- LaY4Cd (space group P4/mmm): PBEsol (remark: without LO-TO splitting) highest optical phonon frequency at Γ 133 cm-1
- In2Bi2Se5 (space group P-3m1), -4.5% biaxial strain in the (0001) plane: BEEF-vdW (remark: without LO-TO splitting) highest optical phonon frequency at Γ 179 cm-1
- calcium wolframate (space group I41/a), -1% uniaxial strain along [001]: r²SCAN (remark: without LO-TO splitting) highest optical phonon frequency at Γ 926 cm-1; vs lab value: unstrained CaWO4 (scheelite, I41/a): highest zone-centre phonon 912 cm⁻¹ (quoted from earlier observation)
- RbCu3SSe (space group P3m1): PBEsol (remark: without LO-TO splitting) highest optical phonon frequency at Γ 414 cm-1
- NbRh2Al3 (space group P4/mmm): r²SCAN (remark: without LO-TO splitting) highest optical phonon frequency at Γ 400 cm-1
- γ-CuBr (space group F-43m): PBEsol (remark: without LO-TO splitting) highest optical phonon frequency at Γ 145 cm-1; vs lab value: highest zone-centre phonon 138 cm⁻¹ (single crystal, 80 K, Raman)
- Ca2Cu2BiAs (space group P-6m2): PBEsol (remark: without LO-TO splitting) highest optical phonon frequency at Γ 224 cm-1
- BaPtSeO6 (space group P312): r²SCAN+D3(BJ) (remark: without LO-TO splitting) highest optical phonon frequency at Γ 704 cm-1
- trimagnesium dinitride (space group R-3c), at 8 GPa: PBEsol (remark: without LO-TO splitting) highest optical phonon frequency at Γ 608 cm-1
- KInSe (space group Cmcm): HSE12s (remark: without LO-TO splitting) highest optical phonon frequency at Γ 162 cm-1
- InGaPSb (space group P3m1), +6.75% shear strain between [0001] and [1-100]: LDA (remark: without LO-TO splitting) highest optical phonon frequency at Γ 339 cm-1
- AgNiP (space group F-43m): PBEsol (remark: without LO-TO splitting) highest optical phonon frequency at Γ 281 cm-1
- Mg2SeTe (space group P4/mmm): PBEsol (remark: without LO-TO splitting) highest optical phonon frequency at Γ 245 cm-1
- Y2Fe4Si3Ge (space group Amm2): PET-OMat-S (machine-learned potential) (remark: without LO-TO splitting) highest optical phonon frequency at Γ 415 cm-1
- CsCl3 (space group R-3m): r²SCAN (remark: without LO-TO splitting) highest optical phonon frequency at Γ 270 cm-1
- ZrAu4 (space group I4/m), on the lattice of TiAu4: PBEsol (remark: without LO-TO splitting) highest optical phonon frequency at Γ 202 cm-1
- τ-MnAl (space group P4/mmm), -2.4% biaxial strain in the (110) plane, other dimensions held: PBEsol (remark: without LO-TO splitting) highest optical phonon frequency at Γ 377 cm-1
- Cu2ZnGeSe3Te (space group Cm), on the lattice of Cu2CdGeSe3Te: r²SCAN (remark: without LO-TO splitting) highest optical phonon frequency at Γ 235 cm-1
- Ag3Si2 (space group R-3m): SevenNet-l3i5 (machine-learned potential) (remark: without LO-TO splitting) highest optical phonon frequency at Γ 228 cm-1
- Ti2MoAu (space group Fm-3m): r²SCAN (remark: without LO-TO splitting) highest optical phonon frequency at Γ 238 cm-1
- In3GaPSb3 (space group Pm), +4.5% shear strain between [001] and [010]: SOGGA (remark: without LO-TO splitting) highest optical phonon frequency at Γ 289 cm-1
- SrCaRh4Sn4 (space group Cmmm), +1.5% uniaxial strain along [001]: r²SCAN (remark: without LO-TO splitting) highest optical phonon frequency at Γ 226 cm-1
- Ca2RuIrGaSi (space group Pmm2), +6.75% shear strain between [010] and [100]: HSE06 (remark: without LO-TO splitting) highest optical phonon frequency at Γ 371 cm-1
- Zr4Hf4SiGe3 (space group I4mm), on the lattice of Zr4Ti4SiGe3: r²SCAN (remark: without LO-TO splitting) highest optical phonon frequency at Γ 374 cm-1
- plattnerite (plumbic oxide), +1.2% biaxial strain in the (100) plane: LDA (remark: without LO-TO splitting) highest optical phonon frequency at Γ 632 cm-1; vs lab value: unstrained PbO2 (P42/mnm): highest zone-centre phonon 653 cm⁻¹ (Raman)
- HfSeTe (space group P3m1), +3.6% uniaxial strain along [11-20], other dimensions held: r²SCAN+D3(BJ) (remark: without LO-TO splitting) highest optical phonon frequency at Γ 206 cm-1
- 1T-vanadium(IV) telluride (space group P-3m1), -1.5% biaxial strain in the (0001) plane: LDA (remark: doubtful; without LO-TO splitting) highest optical phonon frequency at Γ 307 cm-1
- Ag2HgGeS2Te2 (space group C2): MACE-MPA-0 (machine-learned potential) (remark: without LO-TO splitting) highest optical phonon frequency at Γ 300 cm-1
- LaPt4Zn2 (space group I4/mmm): PET-OMat-S (machine-learned potential) (remark: without LO-TO splitting) highest optical phonon frequency at Γ 197 cm-1
- ZnHgSe2 (space group Cm): MACE-MPA-0 (machine-learned potential) (remark: without LO-TO splitting) highest optical phonon frequency at Γ 192 cm-1
- AuBiTe2 (space group R-3m): HSE12 (remark: without LO-TO splitting) highest optical phonon frequency at Γ 122 cm-1
- Cs2SrF4 (space group I4/mmm): PBEsol+D3(BJ) (remark: without LO-TO splitting) highest optical phonon frequency at Γ 441 cm-1